Computed values

Formula  Symmetry  System  Theory  Remark  Result  measured
BaHBrCl  Pm  -  HSE06  -  calculated minimum vertical band gap 6.306 eV  -
Cd2Zn2SSe3  P3m1  -  r2SCAN  -  hole effective mass (harmonic mean over directions) 0.365 m_0  -
SnGeSi8C2  Cm  -  HSE06  -  ΔE_f 0.4 eV/atom  -
Ir5Al4Ge  P4/mmm  uniaxially strained by +2% along [110]  PBEsol  doubtful: the k-mesh, or the interpolation on it, may be too coarse  strain energy per atom 2.916 meV/atom  -
Ag2Sn3  P-3m1  in the unit cell of Ag2In3  HSE06  without LO-TO splitting  highest-frequency Γ mode without LO–TO splitting 145 cm-1  -
TaV4W  F-43m  -  HSE03  -  density of states within about 0.2 eV of the Fermi energy 0.235 states/eV per atom  -
Cd5SSe3Te  R3m  -  LDA  -  volume per atom 28 Å³/atom  -
CsNaBr2  R-3m  pressure: 3 GPa  SG4  -  lowest optical phonon frequency at Γ (imaginary shown as negative) 75.69 cm-1; mean electronic dielectric constant ε_∞ 3.092; orientationally averaged refractive index in the long-wavelength limit 1.758; optical birefringence (extraordinary minus ordinary) 0.048  -
LiAgAl2Te4  I-42m  -  DD-RSH-CAM  -  calculated electronic band gap 2.3 eV  -
GaAl3P3Sb  Amm2  -  BEEF-vdW  -  ΔE_f -0.4 eV/atom  -
NaInTe2  P-3m1  -  BEEF-vdW  -  bulk elastic modulus 28 GPa  -
wolframite-type MgWO4  P2/c  -2% biaxial strain in the (001) plane  PET-OMAD-S (machine-learned potential)  without LO-TO splitting  highest-frequency Γ mode without LO–TO splitting 916 cm-1  unstrained MgWO4 (P2/c): highest zone-centre phonon = 917 cm⁻¹ (Raman spectroscopy)